Simulation summary

compound	symmetry	system	method	remark	result	measured
Ag<sub>2</sub>Pd<sub>9</sub>Cr	P4/mmm	Ti on the Cr site, 1 in 4	DFT-PBEsol	not the ground state	substitution energy -2.76 eV	-
TaW5	C2/m	(110) surface, 9.0 Å film	DFT-r2SCAN	-	surface energy γ 4.01 J/m2	-
beryllium telluride (BeTe)	P4<sub>2</sub>/mnm	I on the Te site, 1 in 16	DFT-r2SCAN	-	computed largest gap near E<sub>F</sub> 2.330 eV; computed E<sub>LUMO</sub> − E<sub>HOMO</sub> 0.000 eV	undoped BeTe (F-43m): band gap 2.8 eV
Pt<sub>7</sub>Ti	I4/mmm	(100) face, 9.7 Å film	r2SCAN+SOC	-	work function φ 5.29 eV	-
SrPb3Sb2O	Imm2	-	DFT-r2SCAN	-	heat of formation -0.73 eV/atom	-
Pt4SSe7	P3m1	-	r2SCAN+D3(BJ)-ATM	-	electronic DOS in a window of about ±0.4 eV centered on the Fermi energy 0.144 states/eV per atom	-
CuFrF<sub>3</sub>	I4/mcm	Au on the Cu site, 1 in 6	DFT-r2SCAN	-	reflectivity at 589 nm 2.544 %; refractive index at a wavelength of 589 nm 1.010; absorption index k at 589 nm 0.325; refractive index at a wavelength of 193 nm 1.707; absorption index k at 193 nm 0.129	-
ZrHf<sub>2</sub>Sc<sub>3</sub>N<sub>6</sub>	C2/m	neutral Sc-on-Hf antisite defect, 36-atom cell	r2SCAN+SOC	-	electronic DOS in a window of about ±0.4 eV centered on the Fermi energy 0.213 states/eV per atom	-
SnTl<sub>2</sub>FCl<sub>5</sub>	I4mm	-	DFT-PBEsol	-	volume 25.7 Å³/atom	-
Al6AsP5	Cm	Si substituting for P (site 2 of 3), 1 in 15	DFT (LDA)	doubtful: it includes the strain energy of another functional's geometry	substitution energy 2.71 eV	-
Mg2NiO3	P-3m1	(11-20) surface, 6.0 Å film	rigid-ion Morse (force field)	-	surface energy γ 2.02 J/m2	-
PbSnO3	C2/c	Cl substituting for O (site 1 of 3), 1 in 24	DFT (LDA)	-	computed largest gap near E<sub>F</sub> 0.982 eV; computed E<sub>LUMO</sub> − E<sub>HOMO</sub> 0.000 eV	undoped PbSnO3 (Fd-3m): band gap 2.8 eV (powder, UV-vis diffuse reflectance)